DFT results

Compound, Space group, System, measured, Method, Remark, Result
ZrTiSi4, F222, "neutral Si vacancy (next to 9 Si, 2 Ti and 3 Zr), 36-atom cell, from the pure elements", -, DFT-r2SCAN, doubtful: it includes the strain energy of another functional's geometry, defect formation energy 2.20 eV
Ag3Sb, #25, "point defect Mg_Ag (site 3 of 3), substitution level 1/24", -, DFT-PBEsol, -, "near-Fermi-level density of states (DOS, window half-width ≈ 0.4 eV) 0.273 states/eV per atom"
phenacite-type Ge3N4, -, "point defect N_i⁰, supercell of 28 atoms, under germanium-rich conditions", -, TPSS, doubtful: it includes the strain energy of another functional's geometry, defect formation energy 4.42 eV
GeSSe, -, "point defect I_S in a sheet, substitution level 1/12", -, optB86b-vdW, doubtful, vacuum work function 5.89 eV
Ba2PdO3, Immm, "neutral O vacancy (next to 2 Pd), 30-atom cell, from the pure elements", -, MACE-MPA-0 (machine-learned potential), -, defect formation energy 2.65 eV
BN, P-6m2, "sheet, 2 layers", -, DFT-HSE06, doubtful, IP 6.68 eV
InBiPBr, -, "sheet, under +2% of biaxial strain in its plane", -, WC, doubtful, IP 5.01 eV
CaO3Zr, #140, -, CaO3Zr (Pm-3m): volume = 12.99 Å³/atom (diffraction), SevenNet-l3i5+D3(BJ) (machine-learned potential), -, volume 13.4 Å³/atom
Ba2O6ScTa, #123, -, -, DFT (LDA), -, volume 13.4 Å³/atom
SeTi(010) slab, #62, 5.1-Å-thick slab, -, DFT-PBEsol, -, vacuum work function 3.96 eV
COSSi2, #9, "point defect V_O⁰, 30-atom supercell, referenced to the pure elements", -, r2SCAN+rVV10, doubtful: it includes the strain energy of another functional's geometry, defect formation energy 5.43 eV
CNNbTa, #25, "point defect V_Ta⁰ (next to 4 C and 2 N), 32-atom simulation cell", -, DFT-PBE, -, "near-Fermi-level density of states (DOS, window half-width ≈ 0.4 eV) 0.475 states/eV per atom"
Bi2S2Sb2SeTe3, -, isolated sheet, -, DFT-PBE, -, IP 5.38 eV
Al2Co(001) slab, #10, 19.0-Å-thick slab, -, DFT (LDA), -, "near-Fermi-level density of states (DOS, window half-width ≈ 0.2 eV) 0.591 states/eV per atom"
HfSiC2, P63mc, "neutral Si-on-C antisite (next to 1 Hf and 3 Si), 32-atom cell, from the pure elements", -, DFT-PBEsol, -, defect formation energy 0.74 eV
FeSb2, Pnnm, "(010) surface, 13.0 Å film", -, DFT-PBE, -, "near-Fermi-level density of states (DOS, window half-width ≈ 0.2 eV) 0.824 states/eV per atom; spin polarization around the Fermi energy -28.25 %; maximum atom-resolved spin moment 1.980 μ_B"